First-principles data

We ran DFT (PBEsol) on PbB$_{2}$ZrO$_{6}$ in R$\bar{3}$ (external pressure of 12 GPa) and found that its computed VBM–CBM gap is 3.5 eV.
When Rb$_{4}$HfS$_{4}$ in I$\bar{4}$2m (external pressure of 1 GPa) is calculated with DSH, the computed VBM–CBM gap is 5.0 eV.
We ran N12 on SnSi$_{3}$Te$_{8}$ in C2 and found that its effective mass of electrons is 0.49 m_0.
We ran DD-r2SCANH on BeZn$_{2}$Te$_{3}$ in Cmc2$_{1}$ and found that its strong-absorption onset (α = 10 μm⁻¹) is 3.851 eV, its reflectance (589 nm) is 22.20 %, its index of refraction at 589 nm is 2.782, its extinction coefficient k at 589 nm is 0.000, its index of refraction at 193 nm is 2.455 and its extinction coefficient k at 193 nm is 2.826.
We ran LAK on CH7N7O4 in Pc (at 1 GPa) and found that its effective mass of electrons is 4.85 m_0.
We ran r2SCAN+rVV10 on GeBiS in C2/m and found that its mean Bi-site bond distance (CN = 2) is 2.784 angstrom.
We ran SCAN+rVV10 on Ba$_{3}$N in Cmme and found that its density of states within about 0.2 eV of the Fermi energy is 1.042 states/eV per atom.
When PtNi$_{2}$In in I$\bar{4}$m2 is calculated with optB86b-vdW+SOC, the density of states within about 0.2 eV of the Fermi energy is 1.221 states/eV per atom.
We ran DFT (r2SCAN) on HfTi$_{5}$Sn$_{4}$ in P4/m (+0.75% biaxial strain parallel to (001)) and found that its strain perpendicular to the (001) plane is -0.788 %.
When Zr$_{5}$W$_{2}$ in R$\bar{3}$m is calculated with HISS (remark: doubtful: the cells may differ in a second way, such as a distortion that only some of them made, so their differences needn't come from the stated change), the density of states within about 0.2 eV of the Fermi energy is 0.771 states/eV per atom.
When W2Mo2SeTe7 in P3m1 (+2% uniaxial strain along [1-100], other dimensions held) is calculated with hybrid DFT (HSE06), the computed VBM–CBM gap is 0.6 eV.
When Fe3As in P63/mmc is calculated with DFT (PBEsol), the minimum optical phonon frequency ω$_{min}$ at the Γ point (imaginary modes negative) is 98.58 1/cm.
When stannite Ag$_{2}$ZnSiSe$_{4}$ is calculated with hybrid DFT (HSE06), the lattice parameter a is 5.589 angstrom, the lattice parameter c is 12.50 angstrom, the mass density is 5.317 g/cm³, the average nearest-neighbour interatomic distance is 2.409 angstrom, the min. Ag–1NN distance is 2.654 angstrom and the maximum first-shell bond length around silver is 2.654 angstrom.
We ran hybrid DFT (HSE06) on Ru7Rh2Ni in P3m1 (-1.5% biaxial strain in the (0001) plane) and found that its density of states within about 0.2 eV of the Fermi energy is 0.674 states/eV per atom, its strain energy is 12.82 meV atom⁻¹ and its mean biaxial stress (tension positive) is -10.99 GPa.
We ran r2SCAN+D3(BJ) on HfTi$_{2}$S$_{2}$Se$_{4}$ in P3m1 (lattice parameters set to HfZr$_{2}$S$_{2}$Se$_{4}$ values) and found that its average nearest-neighbour interatomic distance is 2.570 angstrom and its mean Ti-site bond distance (CN = 6) is 2.572 angstrom.
When PuSi in Pm-3m is calculated with DFT (r2SCAN), the net spin moment is 2.7 μ_B/atom. Experimentally, PuSi (Pnma) has a saturation moment per atom of 0.165 μB (saturation magnetisation).
When Co$_{3}$C in R$\bar{3}$c is calculated with PET-OMat-S (machine-learned potential), the elastic stiffness constant C$_{44}$ is 83.85 GPa, the Poisson's ratio (Voigt–Reuss–Hill average) is 0.336, the polycrystalline longitudinal elastic wave velocity v$_{l}$ is 6.254 km s⁻¹, the polycrystalline shear wave velocity is 3.110 km s⁻¹ and the θ$_{D}$ from elastic constants is 488.3 K.
We ran PET-OMat-S (machine-learned potential) on MgNi$_{2}$Si$_{3}$ in I4/mmm and found that its E$_{form}$ is -0.3 eV per atom.
When YTaN$_{2}$O in Ima2 is calculated with HLE17, the effective mass of electrons is 0.49 m_0.
We ran PET-OMAD-S (machine-learned potential) on In$_{5}$GaAs$_{2}$Sb$_{4}$ in Pm (+0.5% [010] uniaxial strain) and found that its mean atomic volume is 25 Å³ per atom.
When CdS in R-3m is calculated with GLLB-SC, the effective mass of electrons is 0.18 m_0. Experiment gives CdS (P63mc) an electron mass of 0.21 m_e (average weighted mass).
When Sc$_{4}$RhPt$_{2}$Ga in R$\bar{3}$m is calculated with MACE-MPA-0 (machine-learned potential), the E$_{form}$ is -1.0 eV per atom.
When clinopyroxene MnGeO$_{3}$ (FM ordering) is calculated with HLE17, the largest local spin magnetic moment μ$_{spin}$ is 4.652 μB. Measurements on MnGeO3 (C2/c) find an ordered moment of 4.29 μB (for Mn, 4 K, neutron powder diffraction).
We ran DFT (r2SCAN) on PuSe2 in P4/nmm and found that its net spin moment is 1.6 μ_B/atom.